Computed values

Formula, Symmetry, System, measured, Theory, Remark, Result
Mg4KPAs2, "P4/mmm, No. 123", pressurized to 4 GPa, -, DFT-r2SCAN, -, cell volume per atom 22.2 A^3/atom
NiFe, P42/mmc, started as Pmmm, -, MS-B86bl, -, calculated band gap 0.00 eV
Hg3S2Se, "R3m, No. 160", -, -, DFT-PBEsol, -, bulk modulus B 57 GPa
CuLi4Cl5, "R3m, No. 160", -, -, MACE-MPA-0 (machine-learned potential), -, minimum optical phonon frequency ω_min at the Γ point (imaginary modes negative) 32.45 cm-1
ZnPt2CaGe, "P4/nmm, No. 129", in the CaPt2ZnSi lattice, -, DFT-HSE06, -, calculated band gap 0.00 eV
CdZnSr4Ge4O2S12, "P-4, No. 81", -, -, DFT-r2SCAN, -, cell volume per atom 23.7 A^3/atom
Ca3SiO, Imma, -1% uniaxial strain along [100], "unstrained Ca3SiO (Imma): band gap = 0.87 eV (powder, diffuse reflectance)", evGW@r²SCAN, -, calculated band gap 0.93 eV
PtCo4Ti5, "P4/mmm, No. 123", -, -, v2-sregTM, doubtful, magnetic moment 0.34 μB per atom
Mo2Ta5, "C2/m, No. 12", -, -, r²SCAN+rVV10, -, cell volume per atom 17.1 A^3/atom
WV2Ti, "Immm, No. 71", -, -, r²SCAN+rVV10, -, N(E) within ~0.2 eV of EF 1.269 states/eV per atom; mean Fermi velocity ⟨vF⟩ 3.232 10⁵ m/s
HgSiCl6, "R-3, No. 148", -, -, PET-MAD-S 1.6 (machine-learned potential), -, E_form -0.94 eV/atom
In3Ag4MgCa2, "P-4m2, No. 115", -, -, r²SCAN+rVV10, -, cell volume per atom 23.3 A^3/atom
KMnAs, P4/nmm, at 4.5 GPa, -, BLYP, doubtful, cell volume per atom 21.2 A^3/atom
Sn2Cu2Ca, "I4/mmm, No. 139", -, -, DFT-HSE06, -, N(E) within ~0.2 eV of EF 0.280 states/eV per atom
GaAlP2Te4Se4, "P1, No. 1", [100] axis strained uniaxially by +1%, -, TASK, -, CBM effective mass 0.73 m_0
Au6Pd2Ru, "Immm, No. 71", -, -, DFT-r2SCAN, doubtful, magnetic moment 0.31 μB per atom
Pd3Y2Mg, "P4/mmm, No. 123", -, -, r²SCAN+SOC, -, cell volume per atom 19.6 A^3/atom
AlCuAgMn, "F-43m, No. 216", -, -, MACE-MPA-0 (machine-learned potential), -, cell volume per atom 14.9 A^3/atom
Nb6PbO16, "Amm2, No. 38", -, -, mTASK, -, calculated band gap 2.75 eV
ZnCd4SeTe4, "Cm, No. 8", -, -, DFT-PBEsol, -, E_form -0.42 eV/atom
Mn3Se4, Fd-3m, on the lattice of Ni3Se4, -, optB86b-vdW, -, N(E) within ~0.4 eV of EF 0.918 states/eV per atom; spin polarisation of the electronic states near the Fermi level -58.82 %; largest on-site spin moment 3.063 μ_B
AlInP2, "P-4m2, No. 115", [001] axis strained uniaxially by +3%, -, DFT-PBEsol, -, cell volume per atom 23.0 A^3/atom
InK3F6, "I4/m, No. 87", -, -, PBEsol+D3(BJ), -, CBM effective mass 0.59 m_0
Zn2PbCs2S4, "C2/m, No. 12", +0.8% (001) biaxial strain, -, DFT-r2SCAN, -, lattice parameter a 16.08 Å; length of lattice vector b 4.130 Å; cell length c 8.132 Å; ρ_calc 4.793 g cm⁻³; average nearest-neighbor distance 2.664 Å; minimum first-shell coordination distance d_min of Pb 2.956 Å